Simulation summary

monoclinic ordered In₀.₇₅Ga₀.₂₅Se₀.₇₅S₀.₂₅ [Cm, monoclinic] (under biaxial strain of +2% in the (100) plane) was studied in MACE-MPA-0+D3(BJ) (machine-learned potential), where its V/N equals 29.0 Å^3/atom.

HfZrAl [P63/mmc] was studied in HSE06 hybrid DFT, where its bulk elastic modulus equals 113 GPa.

C6H9N3S2 [P21] was studied in PET-OMAD-S+D3(BJ) (machine-learned potential), where its V/N equals 10.8 Å^3/atom.

Within DFT (PBEsol), R-phase NiTi [P3̄, trigonal] (uniaxially strained by +1% along [0001]) is found to have a V/N of 13.1 Å^3/atom. Experiment gives unstrained NiTi (P-3) a volume of 13.66 Å³/atom (diffraction).